Calculated properties

crystal & space group & system & experimental value & method & remark & result \\
\hline
SnSiO4 & Cmmm, No. 65 & +1% biaxial strain in the (010) plane & - & r²SCAN+rVV10 & - & average electron effective mass 0.28 m0 \\
alpha-PbO & P4/nmm & - & - & DFT-LDA & - & highest zone-center phonon frequency of the computed cell 423.6 1/cm \\
rutile-type TaO2 & - & - & TaO2 (I41/a): volume 11.31 Å³/atom (diffraction) & DFT (r2SCAN) & - & average volume per atom 11.8 A^3/atom \\
gray antimony (Sb) & - & - & - & CHGNet 0.3.0 (machine-learned potential) & doubtful: it relaxed to a cell whose proportions differ from the given one's by over 8% & highest zone-center phonon frequency of the computed cell 65.40 1/cm \\
chalcopyrite SnZnP2 & I-42d, No. 122 & - & - & DFT (PBE) & - & lowest optical-branch frequency at the BZ center (negative for an imaginary mode) 65.37 1/cm \\
TiHfSi2 & P2_1/m, No. 11 & +1% uniaxial strain along [010] & - & BLYP & - & density of states within about 0.2 eV of the Fermi energy 0.262 states/eV per atom \\
Ge & - & - & volume 22.63 Å³/atom (diffraction) & DFT (PBE) & - & average volume per atom 24.0 A^3/atom \\
Nb3TaO8 & Pmmm, No. 47 & -1% biaxial strain in the (010) plane & - & WC & - & calculated Eg 0.00 eV \\
AuTh & Cmcm, No. 63 & on the lattice of ThRh & - & LDA (VWN) & - & density of states within about 0.2 eV of the Fermi energy 0.896 states/eV per atom; ⟨vF⟩ 4.079 10⁵ m/s \\
rhombohedral AlBiO3 & R3c, No. 161 & - & - & hybrid DFT (HSE06) & - & calculated direct band gap 4.113 eV \\
ScCrH2 & Pmmm & - & - & DFT-LDA & doubtful: it includes the strain energy of another functional's geometry & formation enthalpy -0.26 eV/atom \\
hexagonal NiSe & P63/mmc & +2% biaxial strain in the (11-20) plane, other dimensions held & - & DFT-LDA & - & density of states within about 0.2 eV of the Fermi energy 0.628 states/eV per atom; strain energy 10.43 meV per atom; mean in-plane stress σ∥ (positive = tensile) 5.801 GPa \\
corundum-type Mg4Ta2O9 & P-3c1 & -1.2% biaxial strain in the (11-20) plane & - & DFT (r2SCAN) & - & strain energy 3.326 meV per atom; mean in-plane stress σ∥ (positive = tensile) -3.901 GPa \\
WMoS2Se2 & P-6m2 & +1% uniaxial strain along [1-100], other dimensions held & - & PBE+D3(BJ) & - & hole effective mass (harmonic mean over directions) 0.736 m0; strain energy 1.097 meV per atom; uniaxial stress (tension positive) 2.114 GPa \\
Sn2GeSi & P-4m2 & +0.5% biaxial strain in the (001) plane & - & GFN1-xTB (tight binding) & without LO-TO splitting & top zone-centre optical mode 339 1/cm \\
CdZnTe2 & P3m1 & - & - & mBJ & - & hole effective mass (harmonic mean over directions) 0.382 m0 \\
HfGe2SiO8 & Cmm2, No. 35 & - & - & PET-MAD-S 1.6 (machine-learned potential) & without LO-TO splitting & top zone-centre optical mode 884 1/cm \\
InGaBAs3 & P6_3mc, No. 186 & - & - & vdW-DF-C09 & - & density of states within about 0.4 eV of the Fermi energy 0.397 states/eV per atom \\
CdMg3 & Pm-3m, No. 221 & +0.8% uniaxial strain along [001] & - & DFT (PBEsol) & - & lowest optical-branch frequency at the BZ center (negative for an imaginary mode) 117.0 1/cm \\
Zn5CdSe6 & P3m1, No. 156 & - & - & PET-OMAD-S (machine-learned potential) & - & average volume per atom 23.3 A^3/atom \\
TaTiN2 & P4/mmm, No. 123 & +3% biaxial strain in the (001) plane & - & DFT (PBEsol) & - & average volume per atom 10.5 A^3/atom \\
α-Si3N4 & P31c & +1.6% biaxial strain in the (11-20) plane & unstrained Si3N4 (P31c): volume 10.49 Å³/atom (diffraction) & DFT (PBE) & - & average volume per atom 10.9 A^3/atom \\
Zr2PbZnS6 & Pmm2, No. 25 & - & - & PET-MAD-S 1.6 (machine-learned potential) & without LO-TO splitting & top zone-centre optical mode 419 1/cm \\
Si5GeN8 & Cc, No. 9 & -1% biaxial strain in the (001) plane & - & DFT (PBEsol) & - & average electron effective mass 0.52 m0 \\